Computed values

When Pb5Si3 (Pm) is calculated with r2SCAN, the density is 7.138 g/cm³, the mean distance to the nearest neighbour is 2.720 Å, the lattice constant a is 7.450 Å, the lattice constant b is 4.444 Å, the lattice constant c is 7.872 Å and the β of the conventional cell is 90.03 °.
We ran Stillinger-Weber (force field) on Zn5S2SeTe2 (R3m) (+1.5% axial strain in the [1-100] direction) and found that its volume is 24.1 Å³/atom.
We ran HSE06 on wurtzite MgO (P63mc) and found that its volume is 11.8 Å³/atom. As measured, MgO (Fm-3m) has a volume of 9.34 Å³/atom (diffraction).
We ran rev-vdW-DF2 on KAuS (Pnma) (remark: doubtful: it includes the strain energy of another functional's geometry) and found that its formation energy is -0.79 eV/atom.